Simulation summary

Q: What does LDA (VWN) give for an ultrathin sheet of rhombohedral MnBi2Te4 (R-3m) (1 layer)?
A: The total magnetic moment per atom is 0.7 μ_B/atom.

Task: estimate the DFT (LDA) result for a (0001)-oriented slab of Cu (about 10 Å thick, with Co for the outermost Cu).
Answer: total magnetic moment per atom 0.7 μ_B/atom

Q: What does DFT-PBEsol give for the (100) surface of Cu2Sb-type MnAlGe (P4/nmm) (7.7 Å film)?
A: The total magnetic moment per atom is 0.8 μ_B/atom.

Q: What does DFT (LDA) give for the (11-20) face of hexagonal MnNiAl (P63/mmc) (6.2 Å film)?
A: The total magnetic moment per atom is 1.1 μ_B/atom.

Task: estimate the LDA (VWN) result for the (111) face of L12 MnPt3 (11.3 Å film).
Answer: total magnetic moment per atom 1.1 μ_B/atom

Task: estimate the WC result for tetrataenite (NiFe).
Answer: total magnetic moment per atom 1.6 μ_B/atom
In experiments on NiFe (alloy, Fm-3m), the saturation moment per atom is 1.64 μB (magnetic induction).

Q: What does DFT-PBEsol give for tetragonal ordered Hf0.5Ti2.5CrN4 (I4/mmm) (remark: not the ground state)?
A: The total magnetic moment per atom is 0.3 μ_B/atom.

Q: What does DFT-PBEsol give for the (010) face of orthorhombic FeNiB2 (Amm2) (7.1 Å film)?
A: The total magnetic moment per atom is 0.3 μ_B/atom.

Q: What does PW91 give for trigonal Fe2PtNi9 (P-3m1)?
A: The total magnetic moment per atom is 1.0 μ_B/atom.

Task: estimate the DFT-PBE result for a (110) film of Ni (about 9 Å thick, with Pt for the outermost Ni).
Answer: total magnetic moment per atom 0.6 μ_B/atom

Task: estimate the DFT-PBE result for CoCu (C2/m).
Answer: total magnetic moment per atom 0.8 μ_B/atom

Task: estimate the DFT-PBE result for the (100) face of monoclinic Rh3Ni2 (C2/m) (7.5 Å film).
Answer: total magnetic moment per atom 0.4 μ_B/atom

Task: estimate the DFT-PBE result for the (11-20) face of rhombohedral CdMnSSe (R3m) (7.6 Å film) (remark: not the ground state).
Answer: total magnetic moment per atom 1.2 μ_B/atom

Task: estimate the DFT-PBEsol result for RuPt2RhNi2 (C2).
Answer: total magnetic moment per atom 0.2 μ_B/atom

Q: What does DFT-PBEsol give for a (0001) film of Co (about 10 Å thick, with Ni for the outermost Co)?
A: The total magnetic moment per atom is 1.3 μ_B/atom.

Q: What does PBE+rVV10L give for a (100)-oriented slab of CoFe (about 8 Å thick, with Pt for the outermost Fe)?
A: The total magnetic moment per atom is 1.9 μ_B/atom.